Calculated properties

When Zr4Nb2CN5 (space group Pm) is calculated with PBE, the density of electronic states g(E) within roughly 0.4 eV on either side of the Fermi level is 0.339 states/eV per atom. When CoAgAl2 (space group P4/mmm) (antiferromagnetic order between adjacent (001) planes) is calculated with LDA, the density of electronic states g(E) within roughly 0.4 eV on either side of the Fermi level is 0.423 states/eV per atom, the maximum site-projected spin moment is 0.415 μ_B and the relative energy (reference: run with ferromagnetic initial moments) is -2.59 meV per Co atom. When CoPt2Ni (space group Cmmm) is calculated with PBEsol (remark: not the ground state), the density of electronic states g(E) within roughly 0.4 eV on either side of the Fermi level is 1.552 states/eV per atom and the maximum site-projected spin moment is 1.821 μ_B. When V3ZrSe6Te2 (space group Pm) is calculated with PBE+D3(BJ), the density of electronic states g(E) within roughly 0.4 eV on either side of the Fermi level is 0.570 states/eV per atom, the spin polarization near the Fermi level is 30.23 % and the maximum site-projected spin moment is 1.252 μ_B. We ran r2SCAN on MnFeCoNi9 (space group Amm2) and found that its density of electronic states g(E) within roughly 0.4 eV on either side of the Fermi level is 0.729 states/eV per atom, its spin polarization near the Fermi level is -60.67 % and its maximum site-projected spin moment is 3.607 μ_B. When TiPt3Al8 (space group C222) is calculated with PBE, the density of electronic states g(E) within roughly 0.4 eV on either side of the Fermi level is 0.476 states/eV per atom. We ran r2SCAN on L10 PtFe and found that its density of electronic states g(E) within roughly 0.4 eV on either side of the Fermi level is 0.740 states/eV per atom and its maximum site-projected spin moment is 3.314 μ_B. In experiments on it, the ordered moment is 2.8 μB (for Fe, by neutron diffraction, on a bulk sample). We ran PBEsol on dicalcium ruthenate (space group Cmce) and found that its density of electronic states g(E) within roughly 0.4 eV on either side of the Fermi level is 0.416 states/eV per atom, its spin polarization near the Fermi level is -7.95 % and its maximum site-projected spin moment is 0.816 μ_B. Experimentally, Ca2RuO4 (Pbca) has an ordered moment of 1.3 μB (for Ru, by neutron diffraction, on a powder). When CoNi4Si10 (space group I4/m) (shear strain of +4.5% between the [001] and [100] directions) is calculated with PBEsol, the density of electronic states g(E) within roughly 0.4 eV on either side of the Fermi level is 0.242 states/eV per atom, the strain energy per atom is 9.017 meV atom⁻¹ and the σ_shear is 4.642 GPa. When WMo6C7 (space group P-6m2) (+1.6% biaxial strain in the (11-20) plane) is calculated with r2SCAN, the density of electronic states g(E) within roughly 0.4 eV on either side of the Fermi level is 0.200 states/eV per atom, the strain energy per atom is 13.25 meV atom⁻¹ and the average in-plane stress (tensile positive) is 12.72 GPa. When TiMo3Ge8 (space group Pm) is calculated with PBEsol, the density of electronic states g(E) within roughly 0.4 eV on either side of the Fermi level is 0.365 states/eV per atom. When MgMn4S6 (space group R-3) (-3.6% biaxial strain in the (0001) plane, other dimensions held) is calculated with WC, the density of electronic states g(E) within roughly 0.4 eV on either side of the Fermi level is 0.622 states/eV per atom and the maximum site-projected spin moment is 2.591 μ_B. We ran SCAN on WMoN2 (space group P3m1) (P3m1 order with 6% unlike pairs) and found that its density of electronic states g(E) within roughly 0.4 eV on either side of the Fermi level is 0.334 states/eV per atom. We ran PBE+D2 on Nb3AsP2 (space group Cm) (Cm configuration, 25% heteroatomic pairs) and found that its density of electronic states g(E) within roughly 0.4 eV on either side of the Fermi level is 0.294 states/eV per atom. When Ga3Te2S (space group P-3m1) (P-3m1 configuration, 17% heteroatomic pairs) is calculated with PBEsol, the density of electronic states g(E) within roughly 0.4 eV on either side of the Fermi level is 0.373 states/eV per atom and the configurational energy relative to the ordered P-3m1 structure containing 33% unlike pairs is -7.616 meV atom⁻¹. When HfCo6Ge6 (space group P6/mmm) (-1.6% uniaxial strain along [1-100]) is calculated with PBEsol, the density of electronic states g(E) within roughly 0.4 eV on either side of the Fermi level is 0.745 states/eV per atom. When ZrNb2N3 (space group C2/m) is calculated with PBEsol, the density of electronic states g(E) within roughly 0.4 eV on either side of the Fermi level is 0.414 states/eV per atom. When ZrHfH2 (space group Pmm2) is calculated with PBE, the density of electronic states g(E) within roughly 0.4 eV on either side of the Fermi level is 0.517 states/eV per atom. We ran RPBE on WNiAl10 (space group P312) and found that its density of electronic states g(E) within roughly 0.4 eV on either side of the Fermi level is 0.480 states/eV per atom. When vanadium dioxide (space group Pbca) (cell parameters taken from TiO2) is calculated with PBEsol, the density of electronic states g(E) within roughly 0.4 eV on either side of the Fermi level is 0.533 states/eV per atom, the spin polarization near the Fermi level is 94.49 % and the maximum site-projected spin moment is 1.079 μ_B. When Lu3Mn3Ga2Si (space group P-6) (without spin polarization) is calculated with PW91, the density of electronic states g(E) within roughly 0.4 eV on either side of the Fermi level is 1.180 states/eV per atom. We ran PBEsol on YSn2 (space group Cmce) and found that its density of electronic states g(E) within roughly 0.4 eV on either side of the Fermi level is 0.625 states/eV per atom. We ran PBEsol on Mn2CoNi (space group Pmmm) (under biaxial strain of +2% in the (001) plane, other dimensions fixed) and found that its density of electronic states g(E) within roughly 0.4 eV on either side of the Fermi level is 1.304 states/eV per atom, its maximum site-projected spin moment is 2.237 μ_B, its strain energy per atom is 13.33 meV atom⁻¹ and its average in-plane stress (tensile positive) is 9.641 GPa. When Ga3P2Sb (space group P2/m) (cell parameters taken from Ga3As2Sb) is calculated with r2SCAN, the density of electronic states g(E) within roughly 0.4 eV on either side of the Fermi level is 0.465 states/eV per atom. When Ta2Si4C5 (space group R-3m) is calculated with rev-vdW-DF2, the density of electronic states g(E) within roughly 0.4 eV on either side of the Fermi level is 0.179 states/eV per atom. When In2Al4NSb5 (space group P3m1) is calculated with PBEsol, the density of electronic states g(E) within roughly 0.4 eV on either side of the Fermi level is 0.154 states/eV per atom. We ran LDA on Ti4Ni4GeSi3 (space group Pm) and found that its density of electronic states g(E) within roughly 0.4 eV on either side of the Fermi level is 0.504 states/eV per atom. When MoNb2N3 (space group C2/m) is calculated with r2SCAN, the density of electronic states g(E) within roughly 0.4 eV on either side of the Fermi level is 0.377 states/eV per atom. We ran GFN1-xTB (tight binding) on Si7C4Ge3 (space group Imm2) (+1.5% biaxial strain in the (001) plane) and found that its density of electronic states g(E) within roughly 0.4 eV on either side of the Fermi level is 0.113 states/eV per atom. When Ta2Nb3MoC6 (space group P3m1) is calculated with PW91, the density of electronic states g(E) within roughly 0.4 eV on either side of the Fermi level is 0.377 states/eV per atom. When HfTiOs2As2 (space group Amm2) is calculated with r2SCAN (remark: doubtful: the average over energy may be far from the value at the Fermi level itself, and can even change the other way), the density of electronic states g(E) within roughly 0.4 eV on either side of the Fermi level is 0.512 states/eV per atom. When WRe2O9 (space group P4/mmm) is calculated with PBEsol, the density of electronic states g(E) within roughly 0.4 eV on either side of the Fermi level is 0.157 states/eV per atom.